Simulation summary

PBEsol gives rhombohedral ScBS3 (R-3c, no. 167) a bulk modulus B of 78 GPa.
optPBE-vdW predicts that rhombohedral In4BP4Sb (R3m, no. 160) (pressure: 3 GPa) has a V/N of 24.4 Å^3/atom.
LDA predicts that hexagonal In2Pt3Sr (P6/mmm, no. 191) has a V/N of 20.0 Å^3/atom.
PET-OMat-S (machine-learned potential) gives hexagonal Al2AuAgO4 (P-6m2, no. 187) a V/N of 11.4 Å^3/atom.
HSE06 predicts that monoclinic HgCd2SeTe2 (Cm, no. 8) (+1.12% shear deformation between [001] and [010]) has an average nearest-neighbor distance ⟨d_NN⟩ of 2.726 Å, a min. Te–1NN distance of 2.819 Å and a first-shell Te bond distance (max.) of 2.846 Å.
PBE0-1/3 gives Ga2AlAsSe2S (Cm) a VRH shear modulus G of 27.88 GPa, an isotropic Young's modulus in the Voigt–Reuss–Hill (VRH) scheme of 68.61 GPa, a frequency of the highest optical mode at Γ in the computed cell of 508.0 1/cm, a formation energy referenced to the Cm phases of Ga2AlAsSe3 and Ga2AlAsS3 of -8.305 meV per atom, a Voigt-Reuss-Hill Poisson ratio ν_VRH of 0.231 and a polycrystalline P-wave velocity of 4.323 km/s.
PET-OMat-S (machine-learned potential) gives Sr8N4Se (F-43m) a VRH shear modulus G of 27.98 GPa, an isotropic Young's modulus in the Voigt–Reuss–Hill (VRH) scheme of 59.48 GPa, a c11 of 51.12 GPa, a c12 of 8.46 GPa, a c44 of 33.55 GPa and a frequency of the highest optical mode at Γ in the computed cell of 394.6 1/cm.
r2SCAN predicts that monoclinic BiYNa2Te3Se (Pm, no. 6) (ε_biax = -1% in the (010) plane) has an a of 7.572 Å, a lattice parameter b of 4.389 Å, a cell length c of 7.758 Å, a D_calc of 5.482 g/cc, an average nearest-neighbor distance ⟨d_NN⟩ of 3.019 Å and a min. Bi–1NN distance of 3.028 Å.
LDA predicts that Cd2ScPd2 (C2/m) has a DOS within ~0.2 eV of E_F of 0.479 states/eV per atom.
When unstrained AlKSiO4 (kaliophilite) is measured, the refractive index is 1.532 (at 589 nm). PBEsol gives tetragonal AlKSiO4 (I-4, no. 82) (ε_biax = +2.4% in the (110) plane) a lowest zone-center optical phonon frequency (negative if imaginary) of 70.33 1/cm, a relative permittivity ε_r (electronic contribution, averaged over directions) of 2.359 and a long-wavelength refractive index n_∞ averaged over polarisation directions of 1.536.
HSE06+BSE gives AgBGeO4 (I-4) a lowest direct exciton binding energy of 0.773 eV and a n(589 nm) with excitonic effects of 1.828.
RPA@r2SCAN predicts that rhombohedral PdCaH2 (R-3m, no. 166) has a formation energy of -0.48 eV/atom.
vdW-DF3-opt2 gives tetragonal SnY2CaN (P4/mmm, no. 123) a V/N of 21.8 Å^3/atom.
Measurements on Li2TiF6 (P42/mnm) find a volume of 10.64 Å³/atom (diffraction). HSE06 predicts that cubic lithium hexafluorotitanate (Li2TiF6) (Fm-3m, no. 225) has a V/N of 12.6 Å^3/atom.
Experiment gives BaS2 (C2/c) a volume of 29.04 Å³/atom (diffraction). r2SCAN gives tetragonal barium disulfide (BaS2) (I4/mcm, no. 140) a V/N of 27.7 Å^3/atom.
r2SCAN predicts that K3Lu3Se2S4 (C2/m) has a hole eff. mass (directional harmonic avg.) of 0.502 m0, a frequency of the highest optical mode at Γ in the computed cell of 267.4 1/cm and a formation energy referenced to the P-3m1 phases of KLuSe2 and KLuS2 of 4.564 meV per atom.
BEEF-vdW predicts that LaMgGa2Al (I-4m2) has a V/N of 21.9 Å^3/atom.
PET-OMat-S (machine-learned potential) predicts that tetragonal Ca3SrS4 (P4/mmm, no. 123) (+0.75% strain applied along the [110] axis) has a V/N of 24.7 Å^3/atom.
PET-OMat-S (machine-learned potential) gives cubic PtPdGe (F-43m, no. 216) (remark: without LO-TO splitting) an ω_max(Γ) of 208 1/cm.
GW (G0W0@PBE) gives cubic MnPt (Pm-3m, no. 221) (remark: not the ground state) a DOS within ~0.2 eV of E_F of 0.416 states/eV per atom and a spin polarization near the Fermi level of -17.94 %.
r2SCAN+D3(BJ) predicts that triclinic SbI3Br2Cl6 (P-1, no. 2) (pressure: 1.5 GPa) has an a of 6.945 Å, a lattice parameter b of 6.939 Å, a cell length c of 7.560 Å, a D_calc of 4.065 g/cc, an average nearest-neighbor distance ⟨d_NN⟩ of 2.466 Å and a min. Br–1NN distance of 2.498 Å.
HSE06 predicts that monoclinic Al3In4P6Sb (Cm, no. 8) (remark: without LO-TO splitting) has an ω_max(Γ) of 435 1/cm.
Experiment gives unstrained FeGe2 (I4/mcm) an ordered moment of 1 μB (for Fe, 4.2 K, approximate). HSEsol gives FeGe2 (I4/mcm) (+1.6% biaxial strain in the (110) plane) a DOS within ~0.2 eV of E_F of 0.224 states/eV per atom, a spin polarization near the Fermi level of 43.24 %, a maximum spin magnetic moment on a single atom of 2.596 μ_B, a strain energy E_s of 5.765 meV per atom and a ⟨σ_∥⟩ (tension positive) of 3.860 GPa.
LDA gives tetragonal Pt2NbMg (P4/mmm, no. 123) a lowest zone-center optical phonon frequency (negative if imaginary) of 93.90 1/cm.
SevenNet-l3i5 (machine-learned potential) gives Ta3Au2 (I4/mmm) a bulk modulus B of 183 GPa.
r2SCAN predicts that trigonal Au2ZrLaGe2 (P-3m1, no. 164) has a DOS within ~0.2 eV of E_F of 0.678 states/eV per atom.
r2SCAN predicts that cubic RhMoTaTi (F-43m, no. 216) has a calculated electronic band gap of 0.00 eV.
HSE06 predicts that tetragonal Ga2AgPdLa (I-4m2, no. 119) (remark: doubtful: it relaxed to a cell whose proportions differ from the given one's by over 8%) has a lowest zone-center optical phonon frequency (negative if imaginary) of 20.71 1/cm.
HISS predicts that beta-silver cadmium iodide (I-42m, no. 121) (ε_biax = +2.4% in the (100) plane) has a lowest zone-center optical phonon frequency (negative if imaginary) of 28.35 1/cm.
PET-OMat-S (machine-learned potential) predicts that LiTlRuH6 (P312) has a formation energy of 0.01 eV/atom.
PET-OMat-S (machine-learned potential) gives VAu2 (I4/mmm) (remark: not the ground state) a VRH shear modulus G of 38.53 GPa, an isotropic Young's modulus in the Voigt–Reuss–Hill (VRH) scheme of 104.9 GPa, a c11 of 141.6 GPa, a c12 of 134.2 GPa, a c13 of 95.01 GPa and a c33 of 209.7 GPa.
PET-OMat-S (machine-learned potential) gives tetragonal MoTi2Zr (P4/mmm, no. 123) a V/N of 18.2 Å^3/atom.